Computed values

Task: estimate the DFT (LDA) result for SeTeZr [#187].
Answer: average DOS within approximately ±0.2 eV of the Fermi level 0.438 states/eV per atom

Q: What does PET-MAD-S 1.6 (machine-learned potential) give for LiPb [#38]?
A: The volume per atom is 23.3 Å³ per atom.
Measurements on LiPb (R-3m) find a volume of 22.21 Å³/atom (diffraction).

Q: What does DFT-PBE give for ordered Sn0.25Ge0.75O2 [#47] (+3% (001) biaxial strain)?
A: The maximum first-shell bond length around germanium is 2.061 angstrom and the ε_zz (z normal to the (001) plane) is -0.716 %.

Q: What does LAK give for Sr2ZrSnO6 [P4/mmm] (at 3 GPa)?
A: The theoretical band-gap energy is 3.59 eV.